Simulation summary

compound; space group; system; theory; remark; result; observed
1T-RhTe₂; -; -; PBEsol; without LO-TO splitting; top zone-centre optical mode 197 1/cm; -
AsNb₂P; Imm2, No. 44; +1.5% shear deformation between [010] and [100]; PBE; doubtful; "D(E) averaged from about 0.2 eV below to about 0.2 eV above EF 0.172 states/eV per atom; average vF 3.111 10⁵ m/s"; -
Au3Ag3Sn2; P-6m2; -; PBEsol; doubtful; D(E) averaged from about 0.2 eV below to about 0.2 eV above EF 0.256 states/eV per atom; -
CoAg2Al; P3m1; no spin; PBEsol; -; calculated electronic band gap 0.00 eV; -
O₆PbSnSr₂; I4/m, No. 87; -; MACE-MPA-0 (machine-learned potential); -; mean atomic volume 14.5 Å^3/atom; -
Li₈O₆Pb; R3̄, No. 148; uniaxial [0001] strain of +1.6%; PBEsol; -; conduction-band effective mass 0.64 m_e; -
Pt₅Se₄; P2₁/c, No. 14; -; TPSS; -; D(E) averaged from about 0.4 eV below to about 0.4 eV above EF 0.327 states/eV per atom; -
CHfSiW; R3m, No. 160; -; MACE-MPA-0 (machine-learned potential); -; "polycrystalline shear modulus in the Voigt-Reuss-Hill approximation 62.06 GPa; polycrystalline Young's modulus (Hill) 162.1 GPa; elastic modulus C11 276.5 GPa; elastic modulus C12 104.3 GPa; elastic modulus C13 88.22 GPa; elastic modulus C33 175.2 GPa"; -
tetragonal O₃PbTi; P4mm, No. 99; -; rev-vdW-DF2; -; "elastic modulus C13 72.60 GPa; elastic modulus C33 51.67 GPa; elastic modulus C44 58.28 GPa; polycrystalline Poisson's ratio ν (Hill average) 0.252; longitudinal wave speed cL in a polycrystal 4.285 km/s; shear sound speed (polycrystalline) 2.467 km/s"; C13 = 70 GPa (tetragonal), C33 = 70 GPa (single crystal, Brillouin scattering), C44 = 65 GPa (single crystal, Brillouin scattering), Poisson's ratio = 0.2 (tetragonal perovskite)
monoclinic C₅Nb₆; -; uniaxial [100] strain of +2.4%; PBE; -; "length of lattice vector a 5.627 Å; cell parameter along the b axis 9.445 Å; lattice constant c 5.463 Å; ρ 7.519 g/cc; mean nearest-neighbour (NN) spacing 2.147 Å; shortest C–neighbor distance in the first coordination shell 2.123 Å"; C5Nb6 (C2/m): a = 5.447, b = 9.435, c = 5.447 Å (diffraction, on the paper's own axes)
Li₂Si; R3̄m, No. 166; -; LAK; -; calculated electronic band gap 0.00 eV; -
Ge₆Nb₅Ti₅; Amm2, No. 38; uniaxial [100] strain of +3.6%; PBE; -; calculated electronic band gap 0.00 eV; -